r2SCAN run on EuInZn in P63/mmc finished: calculated band gap Eg = 0.00 eV
optB86b-vdW run on Bi2O3 in P4/nmm finished: mean atomic volume = 15.8 Å3/atom; vs experiment: Bi2O3 (P-421c): volume = 16.91 Å³/atom (diffraction)
PBE run on Cl5Lu2STl in P-1 finished: ΔHf = -1.97 eV per atom
r2SCAN run on MgPd2Zr in Fm-3m finished: crystal density = 7.88 g/cm^3, energy relative to competing phases = -2 meV atom⁻¹, cohesive energy Ec = 4.60 eV per atom, electronic DOS g(EF) = 0.59 per eV per atom